Computed values

GFN1-xTB (tight binding) run on orthorhombic ordered Hf₀.₂₅Ti₀.₇₅O₂ in No. 65, +1.5% (010) biaxial strain finished: calculated minimum direct band gap = 1.456 eV
DFT-PBEsol run on SiO2 in P6222, -2.4% uniaxial strain along [1-100] finished: calculated minimum direct band gap = 5.662 eV; vs experiment: unstrained SiO2 (P42/mnm): optical gap 8.75 eV (single crystal, 290 K, optical absorption threshold)
DFT (r2SCAN) run on baddeleyite-type TaNO, uniaxial strain ∥ [001]: -3.6%, transverse dimensions constant finished: calculated minimum direct band gap = 2.374 eV; vs experiment: unstrained TaNO (P21/c): smallest direct gap 2.67 eV (powder, optical)
DFT-PBE run on rhombohedral ordered Cs₂Hg₀.₅Cd₀.₅Te in No. 166 finished: calculated minimum direct band gap = 1.787 eV
PBE0 run on GeSi5N8 in Pm, -2.4% biaxial strain in the (100) plane finished: calculated minimum direct band gap = 6.761 eV
PBEsol0 run on InN finished: calculated minimum direct band gap = 0.973 eV; vs experiment: band gap 0.7 eV (approximate)
PBE0@PBE run on Ge2SSe in Pmn21, +1.6% biaxial strain in the (010) plane finished: calculated minimum direct band gap = 2.361 eV; vs experiment: unstrained Ge2SSe (alloy, Pnma): smallest direct gap 1.38 eV (polarised absorption and photoreflectance)
r2SCAN+rVV10 run on tetragonal SnCdO₂ in No. 99, fixed SnZnO₂ cell finished: calculated minimum direct band gap = 1.227 eV
hybrid DFT (HSE06) run on monoclinic GeSi₂O₆ in No. 5, +0.5% (001) biaxial strain finished: calculated minimum direct band gap = 6.964 eV
DFT-PBE run on antifluorite Na₂Se finished: calculated minimum direct band gap = 2.024 eV
DFT-PBE run on ScInGa2O6 in R3, at 6 GPa finished: calculated minimum direct band gap = 3.243 eV
GW (G₀W₀@PBEsol) run on WMo3S8 in Pmm2 finished: calculated minimum direct band gap = 2.012 eV